ScMn6Sn6 [P6/mmm], spins ferromagnetic by PBEsol => volume 16.7 Å³/atom
InScN2 [P3m1] by PBEsol => shear modulus (Hill average) 46.82 GPa, Young's modulus (Hill average) 126.3 GPa, elastic constant C11 224.4 GPa, elastic constant C12 124.1 GPa, elastic constant C13 106.7 GPa
SnSi3 [P-4m2] by PBE (remark: without LO-TO splitting) => highest zone-center phonon 443 cm-1
Ba2ZrPbO6 [P4/mmm] by PBE => theoretical band gap 1.80 eV
Mo4S5Te3 [Pm], +2% uniaxial strain along [010] by PET-MAD-S 1.6+D3(BJ) (machine-learned potential) => energy relative to the unstrained cell 4.047 meV/atom, uniaxial stress, positive in tension 3.098 GPa
Fe2Co3Ni3 [P4mm] by PET-OMat-S (machine-learned potential) => shear modulus (Hill average) 86.24 GPa, Young's modulus (Hill average) 221.6 GPa, elastic constant C11 230.4 GPa, elastic constant C12 145.8 GPa, elastic constant C13 138.5 GPa, elastic constant C33 236.8 GPa
CoF2 [P42/mnm] by PET-OMat-S (machine-learned potential) => volume 12.1 Å³/atom [measured: volume = 11.68 Å³/atom (diffraction)]
WTiO4 [Cmmm] by PBEsol => longest distance from W to its first shell of neighbours 2.014 Å
CuGaBr4 [P2/m] by HSE06 => theoretical band gap 1.56 eV
Zr4MoN5 [R-3m], on the lattice of Ti4MoN5 by r²SCAN (remark: doubtful) => density of states within about 0.2 eV of the Fermi level 0.311 states/eV per atom
Pb2CuZnO4 [P4/mmm] by LDA => volume 15.0 Å³/atom
half-Heusler ScPtSb by GW (G₀W₀@PBE) => theoretical band gap 0.82 eV
YLuO3 [P3m1] by PBEsol => theoretical smallest direct gap 3.927 eV
MnS2 [Pnnm] by LDA (remark: not the ground state; doubtful) => density of states within about 0.2 eV of the Fermi level 0.374 states/eV per atom, spin polarisation near the Fermi level 8.64 %
Sr2Ti2O3Se3 [Cmmm] by PBE => longest distance from O to its first shell of neighbours 1.953 Å
SnGe [P6_3mc] by MACE-MPA-0 (machine-learned potential) (remark: without LO-TO splitting) => highest zone-center phonon 190 cm-1
SnSiGeAs4 [P2], -1.5% biaxial strain in the (001) plane by PBE => longest distance from Ge to its first shell of neighbours 2.524 Å, strain normal to the (001) plane 1.301 %
Sn2Si3CGe4 [R3m] by PET-OMAD-S (machine-learned potential) => shear modulus (Hill average) 41.20 GPa, Young's modulus (Hill average) 104.4 GPa, elastic constant C11 130.3 GPa, elastic constant C12 44.30 GPa, elastic constant C13 42.18 GPa, elastic constant C33 156.9 GPa
Sc4InAl3N8 [C2/m] by PBE => shortest distance from Al to its first shell of neighbours 2.060 Å, longest distance from Al to its first shell of neighbours 2.310 Å
Al3As2Sb [I-4m2], -1.5% uniaxial strain along [001] by r²SCAN+D3(BJ) => electron effective mass 0.35 m_e
Fe2CoNi [Cmcm], on the lattice of Fe2CoPd by LDA => magnetic moment 1.99 μB/atom
Fe3PdN [Pm-3m] by PBEsol => magnetic moment 1.59 μB/atom
Ge4Se3S [Pc] by rev-vdW-DF2 => hole mass (harmonic mean over directions) 0.448 m_e, energy relative to the Pm order -0.316 meV/atom
GaAl2P2N [Imm2] by PBE+D3(BJ) => electron effective mass 0.22 m_e